Computed values

compound	space group	case	method	remark	result	observed
MgTiIrGa	F-43m	+2% uniaxial strain along [111], other dimensions held	r²SCAN	-	total energy per atom referenced to zero strain 5.184 meV/atom; uniaxial stress (tension positive) 5.684 GPa	-
MgVO3	Cmcm	+0.8% biaxial strain in the (100) plane	HSE	-	atomic volume 14.0 A^3/atom	unstrained MgVO3 (Cmmm): volume = 13.88 Å³/atom (diffraction)
VRuCo2	P4/mmm	-	HSE	-	formation energy per atom 0.21 eV atom⁻¹	-
SnO2	P-3m1	-	LDA	-	lowest zone-center optical phonon frequency (negative if imaginary) 418.9 1/cm	-
Hf2MoPd	P4/mmm	-	HISS	-	atomic volume 18.2 A^3/atom	-
NiAs-type MgSe	P63/mmc	-0.75% biaxial strain in the (0001) plane	MS0	-	total energy per atom referenced to zero strain 1.242 meV/atom; half-trace of the in-plane stress tensor (compression negative) -1.208 GPa	-
InAlGa2TeSe3	Cm	-0.8% biaxial strain in the (100) plane	HSE06+D3(BJ)	without LO-TO splitting	highest optical phonon frequency at Γ 394 1/cm	-
LiCa2AsO	P4/mmm	-	MACE-MPA-0 (machine-learned potential)	-	stiffness matrix element C44 45.33 GPa; polycrystalline Poisson's ratio ν (Hill average) 0.206; longitudinal wave velocity of the polycrystalline aggregate 6.098 km/s; transverse sound velocity v_t of the polycrystalline aggregate 3.711 km/s; θ_D from elastic constants 463.5 K	-
BaCaGa	I4mm	-	HSE	doubtful: it includes the strain energy of another functional's geometry	formation energy per atom -0.27 eV atom⁻¹	-
In3AlAs4	R3m	-	SOGGA	-	lowest zone-center optical phonon frequency (negative if imaginary) 35.63 1/cm	-
KLuRuH6	F-43m	-	r²SCAN	-	calculated density 5.738 g/cm3; ⟨d_NN⟩ 1.893 Å; unit-cell edge length a 7.191 Å; average distance from the K site to its 12 nearest neighbors 2.544 Å	-
LiScTe2	P-3m1	-	MACE-MPA-0 (machine-learned potential)	-	Hill shear modulus 23.49 GPa; Young's modulus (Voigt–Reuss–Hill average) 58.05 GPa; stiffness matrix element C11 72.21 GPa; stiffness matrix element C12 21.58 GPa; stiffness matrix element C13 16.95 GPa; stiffness matrix element C33 74.20 GPa	-
t-ZrO2	-	+1% uniaxial strain along [001]	PET-MAD-S 1.6+D3(BJ) (machine-learned potential)	-	total energy per atom referenced to zero strain 1.004 meV/atom; uniaxial stress (tension positive) 2.809 GPa	-
V6Al2C	Immm	-	PET-OMat-S (machine-learned potential)	doubtful	bulk modulus 182 GPa	-
TiRhCu2	I4/mmm	-	LDA	-	formation energy per atom -0.41 eV atom⁻¹	-
BaB2SiS6	P1	-	PET-MAD-S 1.6 (machine-learned potential)	-	Hill shear modulus 30.67 GPa; Young's modulus (Voigt–Reuss–Hill average) 76.14 GPa; polycrystalline Poisson's ratio ν (Hill average) 0.241; longitudinal wave velocity of the polycrystalline aggregate 5.253 km/s; transverse sound velocity v_t of the polycrystalline aggregate 3.068 km/s; θ_D from elastic constants 377.4 K	-